Compound  Symmetry  System  lab value  Method  Result
LiH  R3m  -4.5% biaxial strain in the (0001) plane, other dimensions held  unstrained LiH (Fm-3m): electronic permittivity = 3.6 (table mostly at 300 K), refractive index = 1.9 (prism indices at 436-589 nm extrapolated to infinite wavelength)  PBEsol  lowest q = 0 optical phonon frequency ν_opt (minus sign if imaginary) 245.1 cm⁻¹; average electronic part of the relative permittivity 4.503; orientationally averaged refractive index in the long-wavelength limit 2.122; birefringence (n_e − n_o) 0.053
Rb4HClBr2  P2/m  -3% uniaxial strain along [001]  -  r²SCAN  lowest q = 0 optical phonon frequency ν_opt (minus sign if imaginary) 33.08 cm⁻¹
LiHgBiF6  P3  -  -  r²SCAN  lowest q = 0 optical phonon frequency ν_opt (minus sign if imaginary) 50.88 cm⁻¹; average electronic part of the relative permittivity 3.193; orientationally averaged refractive index in the long-wavelength limit 1.787; birefringence (n_e − n_o) 0.041
KCuSe  Cmcm, orthorhombic  -  -  r²SCAN  lowest q = 0 optical phonon frequency ν_opt (minus sign if imaginary) 37.24 cm⁻¹; average electronic part of the relative permittivity 3.628; orientationally averaged refractive index in the long-wavelength limit 1.905
Mg2La2Li2Si3Ge  C2, monoclinic  -  -  PBEsol  lowest q = 0 optical phonon frequency ν_opt (minus sign if imaginary) 87.43 cm⁻¹
BSi2As  I-42d  at 4.5 GPa  -  HSE06  lowest q = 0 optical phonon frequency ν_opt (minus sign if imaginary) 154.7 cm⁻¹
beta-ZrSi  -  +3% biaxial strain in the (010) plane, other dimensions held  -  r²SCAN  lowest q = 0 optical phonon frequency ν_opt (minus sign if imaginary) 135.4 cm⁻¹
YSc5WO12  P1  -  -  r²SCAN  lowest q = 0 optical phonon frequency ν_opt (minus sign if imaginary) 126.1 cm⁻¹; average electronic part of the relative permittivity 4.697; orientationally averaged refractive index in the long-wavelength limit 2.167
LaLuO3  Pnma, orthorhombic  +2% uniaxial strain along [100], other dimensions held  -  r²SCAN  lowest q = 0 optical phonon frequency ν_opt (minus sign if imaginary) 73.20 cm⁻¹; average electronic part of the relative permittivity 4.342; orientationally averaged refractive index in the long-wavelength limit 2.084
CoZn3  I4/mmm  on the lattice of CoPt3  -  r²SCAN  lowest q = 0 optical phonon frequency ν_opt (minus sign if imaginary) 105.9 cm⁻¹
CdAl4As4S  R3m, rhombohedral  -  -  PBEsol  lowest q = 0 optical phonon frequency ν_opt (minus sign if imaginary) 39.76 cm⁻¹; average electronic part of the relative permittivity 8.888; orientationally averaged refractive index in the long-wavelength limit 2.981
hexagonal InGaO3  -  +0.8% biaxial strain in the (11-20) plane  -  PBEsol  lowest q = 0 optical phonon frequency ν_opt (minus sign if imaginary) 81.13 cm⁻¹; orientation-averaged phonon thermal conductivity at room temperature 19.88 W/(m·K); κ_lat ⊥ c at room temperature 20.96 W/(m·K); c-axis component of the lattice thermal conductivity tensor at room temperature 17.71 W/(m·K); κ_l,avg (300 K, no isotope scattering) 19.96 W/(m·K)